HSE06+D3(BJ) predicts that Hf$_{2}$SnSTe$_{3}$Se$_{2}$ in P1, triclinic has a calculated energy gap of 0.0 eV.

When Mg0.25Zn0.75O (alloy, wurtzite, P63mc) is measured, the band gap is 3.8 eV (film, 300 K, optical absorption). hybrid DFT (HSE06) predicts that magnesium zinc oxide (MgZn$_{3}$O$_{4}$) in Amm2, orthorhombic has a calculated energy gap of 3.0 eV.

hybrid DFT (HSE06) predicts that orthorhombic LiNO2 in Imm2 has a calculated energy gap of 4.1 eV.

r2SCAN+D3(BJ) predicts that potassium niobium oxide in Amm2, orthorhombic has a calculated energy gap of 2.4 eV.

When unstrained MoGe2 (phase not stated) is measured, the band gap is 0 eV (metallic, no gap). DFT (r2SCAN) predicts that beta-molybdenum digermanide in I4/mmm, tetragonal (+1.6% uniaxial strain along [001]) has a calculated energy gap of 0.0 eV.

hybrid DFT (HSE06) predicts that gold indium sulfide (AuInS$_{2}$) in R$\bar{3}$m, rhombohedral has a calculated energy gap of 1.8 eV.

DFT-LDA predicts that calcium ruthenium tin germanide (CaRu$_{3}$SnGe) in P$\bar{6}$m2, hexagonal has a calculated energy gap of 0.0 eV.

hybrid DFT (HSE06) gives magnesium zinc mercury telluride (MgZn$_{2}$HgTe$_{4}$) in Pm, monoclinic a calculated energy gap of 1.4 eV.